## tetragonal SnSiO$_4$ (space group I4$_1$/a)
r²SCAN results
median energy of the optical transitions: 11.08 eV

## tetragonal Co$_3$Ti (space group I4/mmm)
GGA-PBEsol results
remark: doubtful
volume: 11.1 Å³ per atom
measured: Co3Ti (Pm-3m): volume = 11.38 Å³/atom (diffraction)